DFT results

## double perovskite Sr2CdTeO6
HSE06 results
computed E_gap: 3.53 eV
expt.: band gap = 3.8 eV (powder, diffuse reflectance)

## trigonal vanadium bromide (VBr2) in P-3m1
HSE06+D3 results
average volume per atom: 24.2 A^3/atom

## monoclinic sodium titanium iridium oxide (Na2TiIrO6) in P21/c
r2SCAN+U results
net magnetization: 0.00 Bohr magnetons per atom

## triclinic AgBe3BSe5 in P1
HSEsol results
average volume per atom: 17.5 A^3/atom

## Lu2Ge2O7 in P41212
r2SCAN results
net magnetization: 0.00 Bohr magnetons per atom

## rhombohedral lithium beryllium fluoride (LiBeF3) in R-3c
r2SCAN0 results
computed direct band gap: 12.01 eV
D_calc: 2.66 g/cm³
signed distance to the hull of all other phases (positive above): 92 meV per atom

## cubic SrPt3 intermetallic in Pm-3m
r2SCAN results
net magnetization: 0.00 Bohr magnetons per atom

## Co2AsO6 in P42/mnm
PBE results
enthalpy of formation: -1.01 eV atom⁻¹

## double perovskite La2CoRuO6
r2SCAN+U results
computed direct band gap: 0.48 eV

## orthorhombic Tm3Pt4Al4 intermetallic in Immm
PBE results
average volume per atom: 18.8 A^3/atom

## GdBi2O4Br in P4/mmm
r2SCAN results
max. atomic moment: 6.89 Bohr magnetons
saturation magnetization: 0.00 T
E(lowest non-FM order) − E(FM): -1 meV per magnetic atom

## rhombohedral Tm5Ag12In3 intermetallic in R-3m
PBE results
bulk elastic modulus: 80 GPa

## rhombohedral MnGeO3 in R3c
r2SCAN+U results
D_calc: 5.89 g/cm³
signed distance to the hull of all other phases (positive above): 90 meV per atom
expt.: MnGeO3 (orthopyroxene (enstatite type), Pbca): density = 4.777 g/cm³ (X-ray lattice constants)

## monoclinic Zn2Se2·5H2O in C2
r2SCAN+D4 results
D_calc: 2.85 g/cm³
signed distance to the hull of all other phases (positive above): 38 meV per atom

## monoclinic BaTeO3 in P21/m
r2SCAN results
D_calc: 5.54 g/cm³
signed distance to the hull of all other phases (positive above): -31 meV per atom
cohesive energy Ec: 4.66 eV atom⁻¹

## rhombohedral Cu3BSe3 in R3
r2SCAN results
net magnetization: 0.00 Bohr magnetons per atom